First-principles data

tetragonal BaMg<sub>4</sub>Ga<sub>2</sub>Pb [P4/mmm, tetragonal] by PET-OMAD-S (machine-learned potential) -> volume per atom 26 Å^3/atom
orthorhombic BaSrO<sub>4</sub> [Cmmm, orthorhombic], -1% biaxial strain in the (100) plane by r2SCAN meta-GGA -> volume per atom 15 Å^3/atom
orthorhombic Sn<sub>3</sub>NiN [Cmcm, orthorhombic] by optPBE-vdW -> volume per atom 18 Å^3/atom
tetragonal Fe<sub>4</sub>Pt<sub>5</sub> [I4/mmm, tetragonal] by HSE06 hybrid DFT (remark: doubtful) -> volume per atom 14 Å^3/atom
orthorhombic SrZnO<sub>2</sub> [Cmcm, orthorhombic] by DFT-LDA -> volume per atom 13 Å^3/atom [measured: SrZnO2 (Pnma): volume 13.90 Å³/atom (diffraction)]
hexagonal W<sub>2</sub>Nb<sub>3</sub>C<sub>5</sub> [P-6m2, hexagonal] by r²SCAN+rVV10 -> volume per atom 11 Å^3/atom
TiRuGa [P-62m] by PET-OMat-S (machine-learned potential) -> volume per atom 15 Å^3/atom
rhombohedral Mg<sub>3</sub>Hg<sub>2</sub>SSe<sub>4</sub> [R3m, rhombohedral] by HISS -> volume per atom 26 Å^3/atom
Hg4Zn2S3Se3 [P3m1] by DFT-LDA -> volume per atom 24 Å^3/atom
orthorhombic LaIr<sub>2</sub>B<sub>2</sub>N [Fmmm, orthorhombic] by r2SCAN meta-GGA -> volume per atom 13 Å^3/atom
orthorhombic NaAgS [Cmme, orthorhombic] by PBEsol+D3(BJ) (remark: doubtful: it relaxed to a cell whose proportions differ from the given one's by over 8%) -> volume per atom 22 Å^3/atom
MgCd5S2Te4 [P3m1] by r2SCAN meta-GGA -> volume per atom 31 Å^3/atom